## Y$_{6}$Al$_{2}$N (Fm-3m, #225)
DFT (r2SCAN) results
lattice constant a: 9.604 Å
volumetric mass density: 4.510 g/cm³
average nearest-neighbor distance ⟨d$_{NN}$⟩: 2.583 Å
minimum distance between any two atoms: 2.350 Å

## L12 ZrAl3 (Pm-3m)
DFT (r2SCAN) results
lattice constant a: 4.085 Å
measured: a = 4.05 Å (L1_2, precipitate in Al-Li alloys)

## ZnPI (P21/m)
rev-vdW-DF2 results
lattice constant a: 4.105 Å
lattice parameter b: 3.791 Å
volumetric mass density: 4.550 g/cm³
average nearest-neighbor distance ⟨d$_{NN}$⟩: 2.444 Å
average distance from P to its 4 nearest neighbors: 2.355 Å

## Mg$_{3}$Pd (P6$_{3}$cm, #185)
DFT (r2SCAN) results
remark: doubtful: the k-mesh, or the interpolation on it, may be too coarse
lattice constant a: 8.008 Å
unit-cell edge length c: 8.291 Å
measured: a = 7.987, c = 8.422 Å (293 K, diffraction)

## MnFe3Se4 (P-42m), Au substituting for Mn, 1 in 4
DFT-PBEsol results
lattice constant a: 5.324 Å
unit-cell edge length c: 5.329 Å
average nearest-neighbor distance at the 10-coordinate dopant site: 2.631 Å
relative change in mean atomic volume: 0.388 %

## Na$_{2}$YScSe$_{4}$ (P2/m, #10), S substitutional on Se (S$_{Se}$) (next to 3 Na, 2 Sc and 1 Y), 6.25% S
hybrid DFT (HSE06) results
lattice constant a: 6.959 Å
lattice parameter b: 4.016 Å
unit-cell edge length c: 7.302 Å
average nearest-neighbor distance at the 6-coordinate dopant site: 2.859 Å
relative change in mean atomic volume: -0.733 %

## Mg3MoO6 (R3), Au substituting for Mg (site 2 of 3), 8.33% Au
DFT (r2SCAN) results
lattice constant a: 5.157 Å
unit-cell edge length c: 13.93 Å
average nearest-neighbor distance at the 6-coordinate dopant site: 2.231 Å
relative change in mean atomic volume: 2.175 %

## ScRhNi$_{4}$ (F-43m, #216)
DFT-PBEsol results
lattice constant a: 6.650 Å

## Rb$_{3}$RhF$_{6}$ (P-1, #2)
DFT (r2SCAN) results
lattice constant a: 6.184 Å
lattice parameter b: 6.329 Å
unit-cell edge length c: 6.370 Å

## LaB$_{3}$O$_{6}$ (C2/c, #15), S substitutional on O (S$_{O}$) (site 1 of 3), 1 in 36
hybrid DFT (HSE06) results
lattice constant a: 10.17 Å
lattice parameter b: 8.194 Å
unit-cell edge length c: 6.704 Å
average nearest-neighbor distance at the 2-coordinate dopant site: 1.868 Å
relative change in mean atomic volume: 3.324 %

## PdIn2 (C2/m)
DFT (r2SCAN) results
lattice constant a: 6.311 Å
lattice parameter b: 12.80 Å
unit-cell edge length c: 6.314 Å

## Cu5Si10GeP14 (Cm)
DFT (r2SCAN) results
lattice constant a: 12.15 Å
lattice parameter b: 11.12 Å
unit-cell edge length c: 9.028 Å